Simulation summary

Crystal & Symmetry & System & Functional & Remark & Atomic volume [Å³ per atom] & measured \\
\hline
AgCuZn2 & I4/mmm & - & r2SCAN-L & - & 14.4 & - \\
LiSrSb & P63/mmc & - & r²SCAN & - & 28.2 & LiSrSb (Pnma): volume = 27.29 Å³/atom (diffraction) \\
trigonal TaMg$_2$O$_3$ & P$\bar{3}$m1 & - & GGA-PBEsol & - & 9.7 & - \\
tetragonal magnesium telluride & P4$_2$/mnm & - & r²SCAN & - & 35.1 & MgTe (P63mc): volume = 33.00 Å³/atom (diffraction) \\
monoclinic lanthanum dititanate & C2/m & - & LDA & - & 15.8 & La2Ti2O7 (P21): volume = 12.65 Å³/atom (diffraction) \\
tetragonal lithium gallium selenide & I$\bar{4}$2d & - & r2SCAN+D4 & - & 23.0 & LiGaSe2 (Pna21): volume = 22.98 Å³/atom (diffraction) \\
rhombohedral AuSiAs & R3m & -3% uniaxial deformation along [11$\bar{2}$0] & GGA-PBEsol & - & 21.7 & - \\
tetragonal Cr$_2$Ta & I4$_1$/amd & - & HSE & - & 13.5 & Cr2Ta (P63/mmc): volume = 14.11 Å³/atom (diffraction) \\
tetragonal PtPd$_5$V$_2$ & I4/mmm & - & HSE03 & not the ground state & 14.8 & - \\
hexagonal boron trichloride & P6$_3$/m & at 4 GPa & vdW-DF3-opt2 & - & 19.6 & BCl3 (P63/m) at ambient pressure: volume = 26.21 Å³/atom (diffraction) \\
tetragonal ZnIr$_2$Zr & P4/mmm & -1.5% biaxial strain parallel to (110) & r²SCAN & - & 15.2 & - \\
half-Heusler SnPdHf & F$\bar{4}$3m & +1.2% biaxial strain parallel to (111) & PET-OMat-S (machine-learned potential) & - & 21.8 & unstrained SnPdHf (F-43m): volume = 20.83 Å³/atom (diffraction) \\
MgVN2 & R-3m & - & TM & - & 9.1 & - \\
hexagonal Al$_2$Hf & P6/mmm & - & GGA-PBEsol & - & 17.3 & - \\
monoclinic AgKB$_2$O$_4$ & Cm & - & r²SCAN & - & 15.0 & - \\
SnGeSi & Imm2 & - & SevenNet-l3i5 (machine-learned potential) & - & 25.9 & - \\
cubic LuKFr$_2$I$_6$ & Fm$\bar{3}$m & - & GGA-PBEsol & - & 47.9 & - \\
trigonal Ag$_2$NaTlSe$_2$ & P$\bar{3}$m1 & - & HSE & - & 25.0 & - \\
trigonal Ge$_3$P$_4$ & P31c & - & N12 & - & 21.4 & - \\
cubic Y$_3$MgO & Pm$\bar{3}$m & - & BEEF-vdW & - & 22.8 & - \\
cubic Cu$_3$AsS$_4$ & P$\bar{4}$3m & +1% uniaxial deformation along [110] & OFR2 & - & 18.1 & unstrained Cu3AsS4 (Pmn21): volume = 18.27 Å³/atom (diffraction) \\
orthorhombic Be$_4$CdS$_2$Se$_3$ & Imm2 & +3% uniaxial deformation along [010] & GGA-PBEsol & - & 17.9 & - \\
trigonal ZnCdMg$_2$S$_4$ & P3m1 & - & GGA-PBEsol & - & 22.2 & - \\
tetragonal IrCaSi$_3$ & I4mm & - & vdW-DF-cx & - & 17.4 & - \\
tetragonal Al$_2$Pt$_5$La & I4/mmm & - & GGA-PBEsol & - & 16.3 & - \\
Pt2CuGa & P4/mmm & - & HSE & - & 14.0 & - \\
tetragonal Ga$_2$NbTiAs$_2$ & P4mm & - & LDA & - & 16.1 & - \\
cubic SnIrHfLi & F$\bar{4}$3m & - & AM05 & - & 16.2 & - \\
zinc-blende cadmium sulfide & F$\bar{4}$3m & - & GAM & - & 27.0 & volume = 24.81 Å³/atom (diffraction) \\
Mg2CoSn & P63/mmc & +1% uniaxial strain along [11-20] & GGA-PBEsol & - & 17.9 & - \\
monoclinic ReLiCl$_6$ & C2/m & - & LDA & - & 20.5 & - \\
trigonal Mg$_7$SrO$_8$ & P3m1 & - & r²SCAN & - & 12.9 & - \\